First-principles data

| Compound | Symmetry | Case | measured | Theory | Remark | Result |
|---|---|---|---|---|---|---|
| monoclinic ScBN₂ | Cm, monoclinic | - | - | PET-OMAD-S (machine-learned potential) | doubtful: it includes the strain energy of another functional's geometry | E_f -1.10 eV/atom |
| KNbO3 | Pm-3m | -1% biaxial strain in the (001) plane | - | PBEsol | - | lowest optical phonon frequency at Γ (imaginary shown as negative) -218.4 cm-1 |
| CoPd | P-6m2 | +0.75% uniaxial strain along [0001] | - | MACE-MPA-0 (machine-learned potential) | - | lowest optical phonon frequency at Γ (imaginary shown as negative) 121.7 cm-1 |
| trigonal Ti₃Ta₃Al₂C₄ | P3m1, trigonal | - | - | MACE-MPA-0 (machine-learned potential) | - | second-order elastic constant C44 125.9 GPa; ν_VRH 0.230; longitudinal wave velocity of the polycrystalline aggregate 6.556 km s⁻¹; S-wave velocity of the polycrystalline material 3.881 km s⁻¹; Debye temperature from elastic constants 545.3 K |
| Hf3TiO8 | Pm-3m | - | - | PBEsol | - | calculated lowest direct band-gap energy E_dir 1.591 eV |
| TaNbP2 | Pmm2 | +5.4% shear strain between [001] and [010] | - | rev-vdW-DF2 | - | mean density of states in a window of roughly ±0.2 eV centred on EF 0.212 states/eV per atom; E_strained − E_unstrained 28.18 meV atom⁻¹; shear component of the stress tensor 10.37 GPa |
| orthorhombic MnSe | Cmc2₁, orthorhombic | [010] axis strained uniaxially by +1% | unstrained MnSe (P63mc): volume 24.70 Å³/atom (diffraction) | PBEsol | - | volume per atom 23.2 Å3/atom |
| tetragonal MgTaNbO₆ | P4̄2₁m, tetragonal | - | - | LAK | - | electron effective mass 2.04 mₑ |
| CuPt-ordered In₀.₅Ga₀.₅Sb | - | [112̄0] axis strained uniaxially by +1% | - | PBEsol | without LO-TO splitting | highest Γ-point phonon frequency 205 cm-1 |
| monoclinic MnZn₂O₃ | Cm, monoclinic | - | - | PBEsol | - | volume per atom 12.1 Å3/atom |
| GeSb2Te4 | - | sheet | - | PBEsol | doubtful | CBM depth below vacuum 3.91 eV |
| orthorhombic ordered Zr₀.₇₅Ti₀.₂₅N | Pmmm, orthorhombic | under biaxial strain of +0.8% in the (010) plane | - | PET-OMAD-S (machine-learned potential) | - | E_strained − E_unstrained 2.569 meV atom⁻¹; mean in-plane normal stress in the tension-positive convention 4.493 GPa |